1. aluminum telluride (Al₂Te₃) (I4₁md, tetragonal), +3.6% [110] uniaxial strain, lateral dimensions fixed: revPBE0 calculated minimum vertical band gap 3.344 eV; vs lab value: unstrained Al2Te3 (hexagonal, P63mc): band gap = 2.2 eV
2. C₂₆H₁₀F₄S₄ (P2₁/c, monoclinic), at p = 1.5 GPa: r2SCAN+rVV10 calculated minimum vertical band gap 2.175 eV
3. Ni₃P₄PtTi₃ (Cm, monoclinic): HSE06 hybrid DFT calculated minimum vertical band gap 1.235 eV
4. Hf₂Se₆Sn (P3̄1m, trigonal): HSE06+D3(BJ) calculated minimum vertical band gap 1.024 eV
5. BiF₈K₂Lu (P4/mmm, tetragonal): DFT (PBEsol) calculated minimum vertical band gap 4.846 eV
6. Ba₂BiLi₂Sb (Imma, orthorhombic), (001)-plane biaxial strain: -2%: GW (G0W0 from r2SCAN) calculated minimum vertical band gap 0.680 eV
7. LiAgCrO4 (I-4): HSE06 hybrid DFT calculated minimum vertical band gap 2.919 eV
8. chalcopyrite copper indium telluride: DFT (PBEsol) (remark: doubtful: the gap is so narrow that the bands may be crossed or inverted) calculated minimum vertical band gap 0.051 eV; vs lab value: band gap = 1.06 eV